DFT results

[HSE06] TmNiSb (F-43m) (remark: 4f levels left out): calculated band gap = 0.4 eV [measured: band gap = 0.26 eV (polycrystal, 97% dense, Arrhenius fit of the intrinsic resistivity above 750 K)]
[DD-RSH-CAM with spin-orbit coupling] InCuSiSe4 (I-4): calculated band gap = 2.6 eV
[DD-r2SCANH] Si2CN4 (Aea2): calculated band gap = 7.2 eV
[G0W0 with spin-orbit coupling] MgZnSe2 (P-4m2): calculated band gap = 3.5 eV
[HSE06] Ta2SrBaO7 (Immm): calculated band gap = 3.8 eV
[r2SCAN+rVV10] Cr2VC2 (Cmcm): calculated band gap = 0.0 eV
[G0W0 with spin-orbit coupling] anti-Ruddlesden–Popper Ba4As2O: calculated band gap = 1.5 eV
[HSE06] AlCdSbSe (Pmn21): calculated band gap = 1.4 eV